{"compound": "Al2PAs", "space_group": "P4/mmm, no. 123", "method": "WC", "theoretical band gap [eV]": 0.00}
{"compound": "SrZn2P2", "space_group": "I4/mmm, no. 139", "system": "Al-for-Zn substitution (Al_Zn), on 1 of 10 sublattice sites", "method": "DFT-HSE06", "theoretical widest gap near the Fermi level [eV]": 0.877, "theoretical gap between filled and empty levels [eV]": 0.000, "lab value": "SrZn2P2 (P-3m1): optical gap = 1.7 eV (an indirect gap, at an unstated temperature, from a diffuse-reflectance Tauc plot, on a powder)"}
{"compound": "TiMo3S7Se", "space_group": "Pm", "system": "neutral S vacancy (site 3 of 7), 24-atom cell", "method": "TM", "density of states within about 0.4 eV of the Fermi level [states/eV per atom]": 0.229}
{"compound": "K5AuO2Te", "space_group": "P4/mmm, no. 123", "system": "Pb-for-Au substitution (Pb_Au), on 1 of 4 sublattice sites", "method": "DFT-r2SCAN", "net spin moment of the cell [μB]": 1, "largest spin moment on one atom [μB]": 0.069}
{"compound": "Rb2PdO2", "space_group": "Cmc2_1, no. 36", "method": "DFT-HSE06", "theoretical band gap [eV]": 3.07}
{"compound": "HfAg3", "space_group": "P4/nmm, no. 129", "method": "DFT-HSE06", "density of states within about 0.2 eV of the Fermi level [states/eV per atom]": 0.284}
{"compound": "Ti5Ta3C4", "space_group": "Cm, no. 8", "system": "Si-for-C substitution (Si_C) (next to 2 Ta and 4 Ti), on 1 of 8 sublattice sites", "method": "DFT-r2SCAN", "lattice constant a [Å]": 10.73, "lattice constant b [Å]": 6.115, "lattice constant c [Å]": 6.150, "mean distance from the doped site to its 6 nearest neighbours [Å]": 2.356, "change in volume per atom [%]": 4.388}
{"compound": "Hf3ZrC2N2", "space_group": "R3m, no. 160", "system": "(11-20) surface plane, 8.1 Å thick film", "method": "DFT-HSE06", "remark": "doubtful: it includes the strain energy of another functional's geometry", "surface energy [J/m²]": 3.39}
{"compound": "Zr6RuTe2", "space_group": "P31m, no. 157", "system": "I-for-Te substitution (I_Te), on 1 of 6 sublattice sites", "method": "DFT-PBEsol", "substitution energy [eV]": 1.31}
{"compound": "Cs2ThCl6", "space_group": "P-3m1", "system": "neutral Cs vacancy, 27-atom cell", "method": "DFT-HSE06", "theoretical widest gap near the Fermi level [eV]": 6.133, "net spin moment of the cell [μB]": 1, "largest spin moment on one atom [μB]": 0.064}
{"compound": "Ga8N3P3Sb2", "space_group": "Cm, no. 8", "system": "Fe-for-Ga substitution (Fe_Ga) (site 3 of 8), with 6.25% iron", "method": "DFT-HSE06", "density of states within about 0.4 eV of the Fermi level [states/eV per atom]": 0.052, "spin polarisation near the Fermi level [%]": 5.75, "net spin moment of the cell [μB]": 3.907, "largest spin moment on one atom [μB]": 3.372}
{"compound": "Y4ScS5", "space_group": "I4/mmm, no. 139", "system": "neutral S-site vacancy (V_S) (next to 1 Sc and 5 Y), relative to the pure elements, supercell of 50 atoms", "method": "r2SCAN+SOC", "remark": "doubtful: it includes the strain energy of another functional's geometry", "formation energy [eV]": 4.47}